{"compound": "CuInCl4", "space_group": "C2/m, no. 12", "method": "r2SCAN+D3(BJ)", "calculated electronic band gap [eV]": 0.91}
{"compound": "CaSnCd2O4", "space_group": "Pm, no. 6", "method": "GGA-PBEsol", "ΔE vs. Pmm2 order [meV atom⁻¹]": 29.58}
{"compound": "MgCd2SnO4", "space_group": "Imm2, no. 44", "method": "vdW-DF-cx", "calculated smallest valence-to-conduction band gap at the same k-point [eV]": 1.121}
{"compound": "Cs3TcO4", "space_group": "I-42m, no. 121", "method": "GGA-PBEsol", "enthalpy of formation [eV/atom]": -1.62}
{"compound": "Hf2Sn", "space_group": "P6_3/mmc, no. 194", "method": "GGA-PBEsol", "remark": "without LO-TO splitting", "maximum zone-center phonon frequency (no LO-TO splitting) [cm⁻¹]": 183}
{"compound": "α-CF4", "space_group": "C2/c", "system": "+1.5% biaxial strain in the (001) plane", "experiment": "unstrained CF4 (C2/c): volume 13.32 Å³/atom (diffraction)", "method": "HSE06+D3", "cell volume per atom [Å³ per atom]": 13.7}
{"compound": "Cu2CdHfSe4", "space_group": "I-42m, no. 121", "system": "-1% uniaxial strain parallel to [001]", "method": "r²SCAN", "cell volume per atom [Å³ per atom]": 24.3}
{"compound": "In2GaAlP4", "space_group": "R3m, no. 160", "method": "r²SCAN", "enthalpy of formation [eV/atom]": -0.46}
{"compound": "HfRh3B", "space_group": "Pm-3m, no. 221", "method": "PET-MAD-S 1.6 (machine-learned potential)", "enthalpy of formation [eV/atom]": -0.81}
{"compound": "arsenopyrite-type IrN2", "system": "-0.5% uniaxial strain parallel to [010]", "method": "r²SCAN", "electron effective mass [m_e]": 1.49}
{"compound": "RhNi6Au", "space_group": "P4/mmm, no. 123", "method": "PBEsol+DMFT", "long-time d-shell moment in the paramagnet (maximum over sites) [Bohr magnetons]": 0.346, "largest instantaneous d-electron local moment [Bohr magnetons]": 1.228, "mass enhancement m*/m": 2.024}
{"compound": "CdAuF5", "space_group": "P-1", "system": "-2.25% biaxial strain in the (001) plane", "method": "r²SCAN", "remark": "doubtful", "electron effective mass [m_e]": 5.55}
{"compound": "K2CdTiO4", "space_group": "I-4, no. 82", "method": "AM05+U", "remark": "doubtful", "m_h* (harmonic average over directions) [m_e]": 5.979}
{"compound": "IrCo5Al2", "space_group": "Amm2", "method": "r2SCAN+rVV10", "remark": "doubtful: it includes the strain energy of another functional's geometry", "enthalpy of formation [eV/atom]": -0.20}
{"compound": "CaIn4As2", "space_group": "C2/m", "method": "N12", "DOS near E_F (about ±0.2 eV) [states/eV per atom]": 0.362}
{"compound": "Sc6O6SeS2", "space_group": "P-31m, no. 162", "method": "r2SCAN50", "calculated smallest valence-to-conduction band gap at the same k-point [eV]": 5.662}
{"compound": "Ba3O", "space_group": "Cmme, no. 67", "method": "HSEsol+SOC", "cell volume per atom [Å³ per atom]": 53.5}
{"compound": "CsInZnSe2", "space_group": "Cmme", "method": "HSE", "cell volume per atom [Å³ per atom]": 34.6}
{"compound": "C6H6Br2N2O", "space_group": "P-1", "method": "MACE-MPA-0+D3(BJ) (machine-learned potential)", "remark": "doubtful: it relaxed to a cell whose proportions differ from the given one's by over 8%", "enthalpy of formation [eV/atom]": -0.30}
{"compound": "Sc4La4Sb3As", "space_group": "Amm2, no. 38", "method": "HSE", "DOS near E_F (about ±0.4 eV) [states/eV per atom]": 0.718}
{"compound": "In3AlP2Sb2", "space_group": "P3m1, no. 156", "method": "B3PW91", "calculated smallest valence-to-conduction band gap at the same k-point [eV]": 0.569}
{"compound": "UCoGa", "space_group": "P-62m, no. 189", "system": "ε_biax = +0.8% in the (0001) plane", "method": "MACE-MPA-0 (machine-learned potential)", "cell volume per atom [Å³ per atom]": 16.8}
{"compound": "AuCuIn2Si4", "space_group": "P3m1, no. 156", "method": "PET-MAD-S 1.6 (machine-learned potential)", "cell volume per atom [Å³ per atom]": 19.0}
{"compound": "K7Li5Sb4O16", "space_group": "P2, no. 3", "method": "r²SCAN", "remark": "doubtful", "m_h* (harmonic average over directions) [m_e]": 4.605}